{"formula": "orthorhombic Ti6Nb3Ni2Pd", "sg": "Cmmm", "xc": "MACE-MPA-0 (machine-learned potential)", "ΔEf [eV per atom]": -0.2}
{"formula": "BaPdCuGa", "sg": "R3m", "xc": "GGA-PBEsol", "volume per atom [Å3/atom]": 23}
{"formula": "monoclinic tungsten oxytribromide", "sg": "C2/m", "case": "uniaxially strained by -2% along [100]", "xc": "vdW-DF-cx", "volume per atom [Å3/atom]": 24}
{"formula": "cubic zinc oxide", "sg": "F-43m", "case": "+2.25% shear, axes [001] and [110]", "xc": "HSE", "calculated minimum direct energy gap [eV]": 2.196, "experiment": "unstrained ZnO (zinc blende, F-43m): band gap 3.27 eV"}
{"formula": "trigonal RbCu3Se2", "sg": "P-3m1", "xc": "evGW@r²SCAN", "calculated minimum direct energy gap [eV]": 2.421}
{"formula": "Sn4SiGe5", "sg": "R3m", "case": "at 1 GPa", "xc": "GGA-PBEsol", "remark": "without LO-TO splitting", "top zone-centre optical mode [1/cm]": 362}
{"formula": "tetragonal Sc5Co4Ni", "sg": "P4/mmm", "case": "uniaxially strained by +1.6% along [100]", "xc": "r²SCAN", "magnetization M [μB/atom]": 0.1}
{"formula": "hexagonal chromium(II) sulfide", "sg": "P63/mmc", "xc": "r²SCAN", "remark": "not the ground state", "ΔEf [eV per atom]": -0.8, "experiment": "CrS (monoclinic, C2/c): formation enthalpy -155.65 kJ/mol (298 K)"}
{"formula": "cubic MgZrPdZn", "sg": "F-43m", "xc": "GGA-PBEsol", "Debye temperature from elastic wave velocities [K]": 328.5}
{"formula": "trigonal KNaCu2Se2", "sg": "P-3m1", "case": "-2% (0001) biaxial strain", "xc": "r²SCANh", "calculated band gap [eV]": 1.2}
{"formula": "rhombohedral Mg2Hg2Se3Te", "sg": "R3m", "case": "-1% (11-20) biaxial strain", "xc": "HSE", "volume per atom [Å3/atom]": 29}
{"formula": "orthorhombic Ti2N2O", "sg": "Cmc21", "xc": "HSE", "calculated band gap [eV]": 3.2}
{"formula": "monoclinic Ta10CoIr", "sg": "C2/m", "xc": "PET-OMat-S (machine-learned potential)", "bulk elastic modulus [GPa]": 206}
{"formula": "tetragonal BaMgAsBr", "sg": "P4/nmm", "case": "+2% (110) biaxial strain", "xc": "vdW-DF", "remark": "without LO-TO splitting", "top zone-centre optical mode [1/cm]": 264}
{"formula": "tetragonal CaAg3Ga", "sg": "I4mm", "xc": "GGA-PBEsol", "ΔEf [eV per atom]": -0.2}
{"formula": "orthorhombic SrAlGaPo4", "sg": "I222", "xc": "HISS", "calculated band gap [eV]": 1.1}
{"formula": "Fe2Ni3Pd", "sg": "P4/mmm", "xc": "HSE", "remark": "doubtful: it relaxed to a cell whose proportions differ from the given one's by over 8%", "density of states N(E) averaged over approximately EF ± 0.2 eV [states/eV per atom]": 0.362, "spin polarisation near the Fermi level [%]": -43.62, "highest spin magnetic moment among all atomic sites [μ_B]": 3.450}
{"formula": "1T-PdSe2", "sg": "P-3m1", "case": "at 1 GPa", "xc": "optPBE-vdW", "remark": "without LO-TO splitting", "top zone-centre optical mode [1/cm]": 214, "experiment": "PdSe2 (orthorhombic puckered pentagonal layered, Pbca) at ambient pressure: highest zone-centre phonon 271.5 cm⁻¹ (300 K, Raman)"}
{"formula": "hcp hafnium", "sg": "P63/mmc", "case": "+1% (10-10) biaxial strain", "xc": "HSEsol", "calculated band gap [eV]": 0.0, "experiment": "unstrained Hf (hcp, P63/mmc): band gap 0 eV (a metal, no gap)"}
{"formula": "rhombohedral In5NAs4", "sg": "R3m", "xc": "GGA-PBEsol", "remark": "without LO-TO splitting", "top zone-centre optical mode [1/cm]": 485}
{"formula": "trigonal CuIn2SnBi", "sg": "P3m1", "xc": "optB88-vdW", "ΔEf [eV per atom]": 0.1}
{"formula": "A15 Ta3Au", "sg": "Pm-3n", "case": "+1% uniaxial strain along [001]", "xc": "HSE", "calculated band gap [eV]": 0.0, "experiment": "unstrained Ta3Au (A15, Pm-3n): band gap 0 eV (a metal, no gap)"}
{"formula": "wurtzite CdTe", "sg": "P63mc", "case": "at 2 GPa", "xc": "GGA-PBEsol", "volume per atom [Å3/atom]": 33, "experiment": "CdTe (F-43m) at ambient pressure: volume 34.01 Å³/atom (diffraction)"}
{"formula": "trigonal ordered In0.25Al0.75Sb", "sg": "P3m1", "case": "+3% (11-20) biaxial strain", "xc": "HSE", "wavenumber of the lowest-lying optical phonon at the Brillouin zone centre (negative if imaginary) [1/cm]": 37.13}